Calculations on Co3Ni3Sn4S4 [Cm] with GGA-PBEsol yield a volume of 15 Å³/atom.
In experiments on BaPbO3 (C2/m), the volume is 15.47 Å³/atom (diffraction). With GGA-PBEsol, we obtain for cubic barium lead oxide [Pm-3m] a volume of 16 Å³/atom.
With r²SCAN, we obtain for Al [Fm-3m] (-3.6% biaxial strain in the (110) plane) (remark: doubtful: it includes the strain energy of another functional's geometry) an energy relative to the unstrained cell of 16.04 meV/atom.
With r²SCAN, we obtain for Na3LiNiO3 [Cc] a largest spin moment on one atom of 1.440 μB.
With WC, we obtain for LaMn2Ni3 [P6/mmm] a net moment of 1.2 μB/atom.
Experimentally, unstrained Al2S3 (P61) has a band gap of 4.1 eV. Calculations on dialuminum trisulfide [Cc] (-4.5% biaxial strain in the (001) plane, other dimensions held) with GGA-PBEsol yield a calculated band gap of 2.6 eV.
Experimentally, BaMnSb2 (D023, I4/mmm) at ambient pressure has a = 4.53, c = 24.34 Å. Calculations on BaMnSb2 [I4/mmm] (at 1 GPa) with GGA-PBEsol yield a lattice constant a of 4.354 Å, a lattice constant c of 23.82 Å, a density of 6.411 g/cm³, a mean distance to the nearest neighbour of 2.982 Å, a shortest distance from Sb to its first shell of neighbours of 2.676 Å and a longest distance from Sb to its first shell of neighbours of 3.079 Å.
With SevenNet-l3i5 (machine-learned potential), we obtain for ordered ScIn0.5Ga0.5O3 [P-3m1] (-1.5% uniaxial strain along [0001]) an energy relative to the unstrained cell of 1.903 meV/atom and a uniaxial stress, positive in tension of -3.207 GPa.